DFT results

tetragonal MgAg2SiSe4 (I-42m, No. 121), under uniaxial strain of -3% in the [001] direction
functional: N12-SX
calculated minimum direct band gap: 1.897 eV
E_strain: 2.460 meV atom⁻¹
applied uniaxial stress (σ > 0 for tension): -0.992 GPa

orthorhombic HfZr5AuSn (Pmm2, No. 25)
functional: GGA-PBEsol
D(E) averaged from about 0.4 eV below to about 0.4 eV above E_F: 0.821 states/eV per atom
G_VRH: 65.77 GPa
VRH Young's modulus: 167.2 GPa
highest Gamma-point phonon wavenumber of the calculated cell: 254.1 1/cm
ΔE_mix vs. Pm-3 Zr6AuSn and Pm-3 Hf6AuSn: 0.984 meV atom⁻¹
isotropic Poisson ratio (VRH): 0.271

TiSSe (P21/m)
functional: r2SCAN+rVV10
remark: without LO-TO splitting
maximum zone-center phonon frequency (no LO-TO splitting): 360 1/cm

monoclinic RbTl3In4Se4 (Cm, No. 8)
functional: HSE06
remark: doubtful: the cell and its end members may not have kept one structure
ΔE_mix vs. Cmcm RbInSe and Cmcm TlInSe: -5.176 meV atom⁻¹

trigonal HfSn3S4Se4 (P3m1, No. 156)
functional: r2SCAN+D3(BJ)
theoretical density: 5.495 g cm⁻³
average nearest-neighbour interatomic distance: 2.591 Å
lattice parameter along the a axis: 7.483 Å
cell length c: 6.099 Å
average distance from the Hf site to its 6 nearest neighbors: 2.632 Å

cubic Ti2MoAu (Fm-3m, No. 225)
functional: HSE06
remark: without LO-TO splitting
maximum zone-center phonon frequency (no LO-TO splitting): 244 1/cm

triclinic Ca2V2O7 (P-1, No. 2), under uniaxial strain of +1.5% in the [010] direction
functional: Hartree-Fock
calculated minimum direct band gap: 13.44 eV
lab value: unstrained Ca2V2O7 (P-1): band gap 2.67 eV (powder, UV-visible absorption edge)

Ti3PtS4Se2Te2 (P1), on the lattice of Sn3PtS4Se2Te2
functional: PET-OMat-S+D3(BJ) (machine-learned potential)
remark: doubtful: a control may not isolate what it is meant to, or may not be quite as described
lowest zone-centre optic mode frequency (negative when imaginary): 44.19 1/cm

tetragonal Fe3Si (I4/mmm, No. 139)
functional: PBEsol+DMFT
largest lasting magnetic moment of any d shell in the paramagnetic regime: 2.294 Bohr magnetons
largest instantaneous d-shell magnetic moment: 2.573 Bohr magnetons

In3AlP4 (I-42m), on the lattice of In3AlAs4
functional: PET-OMat-S (machine-learned potential)
lowest zone-centre optic mode frequency (negative when imaginary): 76.73 1/cm

orthorhombic Ag2PbTe3 (Imm2, No. 44)
functional: GGA-PBEsol
ΔH_f: 0.0 eV/atom

cubic CoPt3Si8 (Pm-3m, No. 221)
functional: MS-B86bl
D(E) averaged from about 0.4 eV below to about 0.4 eV above E_F: 0.175 states/eV per atom

Mg2CdZn3Se6 (P3m1), on the lattice of Mg2CdZn3S6
functional: BLYP
calculated band gap: 1.6 eV

monoclinic AgScSO5 (C2/c, No. 15)
functional: r²SCAN
lowest zone-centre optic mode frequency (negative when imaginary): -31.96 1/cm
average high-frequency dielectric constant: 3.427
isotropically averaged refractive index n(λ → ∞): 1.851

rhombohedral ScNaSe2 (R3m, No. 160)
functional: GGA-PBEsol
lowest zone-centre optic mode frequency (negative when imaginary): 78.56 1/cm
average high-frequency dielectric constant: 6.653
isotropically averaged refractive index n(λ → ∞): 2.579
birefringence (n_e − n_o): -0.601

tetragonal Mo3Ru (P4/mmm, No. 123)
functional: revTPSS
volume per atom: 15 Å^3/atom

chalcopyrite AgAlSe2
functional: DD-RSH-CAM
calculated band gap: 2.8 eV
lab value: band gap 2.55 eV (chalcopyrite)

orthorhombic Rb2P2SO5 (Imm2, No. 44)
functional: mTASK
average electron effective mass: 1.93 m_e

orthorhombic AgGaSTe (I212121, No. 24)
functional: r2SCAN+SOC
remark: doubtful
reciprocal of the direction-averaged inverse hole effective mass: 0.251 m_e

orthorhombic Al2B3As3Sb2 (Imm2, No. 44)
functional: r²SCAN
remark: without LO-TO splitting
maximum zone-center phonon frequency (no LO-TO splitting): 601 1/cm

HfNbV2C4 (Pmm2)
functional: PET-OMAD-S (machine-learned potential)
volume per atom: 10 Å^3/atom

orthorhombic ordered BaSe0.25Te0.75 (Cmmm, No. 65), +1.6% equibiaxial strain in (001), other strain components zero
functional: GGA-PBEsol
static relative permittivity: 14

monoclinic ZnGe2O5 (C2/c, No. 15)
functional: DD-RSH-CAM
calculated minimum direct band gap: 5.960 eV

tetragonal MoRh (P4/mmm, No. 123)
functional: LAK
D(E) averaged from about 0.2 eV below to about 0.2 eV above E_F: 0.510 states/eV per atom
⟨v_F⟩: 7.311 10⁵ m/s
energy relative to the Pmma phase: 0.260 meV atom⁻¹